Calculated properties

## Ca3GeO [Imma, #74]
HSE06 results
volume: 21.0 Å³/atom
observed: Ca3GeO (Pm-3m): volume 21.14 Å³/atom (diffraction)

## TiInSb [P4/nmm, #129]
r²SCAN+SOC results
volume: 21.8 Å³/atom

## TaTiSiC3 [P3m1]
vdW-DF2 results
volume: 13.3 Å³/atom

## As2Se3 [P-3m1, #164], ε_biax = +0.8% in the (0001) plane
rev-vdW-DF2 results
volume: 24.4 Å³/atom
observed: unstrained As2Se3 (P21/c): volume 25.93 Å³/atom (diffraction)

## Li3PSe4 [I-42m, #121]
SevenNet-0 (machine-learned potential) results
volume: 23.9 Å³/atom

## Ti2TaAl [Fm-3m, #225]
MS-B86bl results
volume: 16.7 Å³/atom

## Pd2CdZn6 [P-62m, #189]
r²SCAN results
volume: 15.1 Å³/atom

## BaTa2O6 [Pbam]
HISS results
volume: 13.7 Å³/atom

## CaSnWO6 [P312, #149]
LDA results
volume: 12.9 Å³/atom

## rock-salt GaN [Fm-3m]
r²SCAN results
volume: 9.4 Å³/atom
observed: GaN (P63mc): volume 11.52 Å³/atom (diffraction)

## LaYP2 [P4/mmm, #123]
r²SCAN results
volume: 25.5 Å³/atom

## BiSbS2F2 [Pmn2_1, #31]
HSE06+D3(BJ) results
volume: 18.0 Å³/atom

## Sc6SbAs2Se3 [C2/m, #12]
HISS+SOC results
volume: 21.0 Å³/atom

## MgPbSn2Te4 [P2/m, #10]
LDA results
volume: 29.5 Å³/atom

## Ga3P2As [Imm2, #44]
PET-OMAD-S (machine-learned potential) results
volume: 20.9 Å³/atom

## Nb6NiAu [Pm-3]
r²SCAN results
volume: 17.0 Å³/atom

## Sr4CoCuAg2N2 [I4/mmm]
r²SCAN results
volume: 21.6 Å³/atom

## Ca2Zn3La [P4/mmm]
LDA results
volume: 23.4 Å³/atom

## Ag2Ga2S3Te [C2, #5], ε_biax = -0.75% in the (010) plane
AM05 results
volume: 23.0 Å³/atom

## TiW5Al2C4 [P3m1]
r²SCAN results
volume: 12.4 Å³/atom

## SrMgAg2AlIn [C2/m, #12]
HSE06 results
volume: 24.0 Å³/atom

## V5Pd [Cmmm, #65]
r²SCAN+rVV10 results
volume: 13.4 Å³/atom

## 3R-NbS2
optB88-vdW results
volume: 19.9 Å³/atom

## RbF2 [I4/mmm]
r²SCAN results
volume: 18.7 Å³/atom